crystal	space group	theory	result	expt.
lanthanum aluminum germanide	#191	r²SCAN	electrical resistivity at 300 K 54.5 μΩ-cm	LaAlGe (body-centred tetragonal, LaPtSi type, I41md): resistivity = 68 μΩ cm (single crystal, 300 K)
AlZnSn	#186	LDA	atomic volume 20.2 Å^3/atom	-
Ta5Ru	#12	r²SCAN+rVV10	atomic volume 17.0 Å^3/atom	-
Ga2B4As3Sb3	#156	r²SCAN	calculated E_g^dir 0.384 eV	-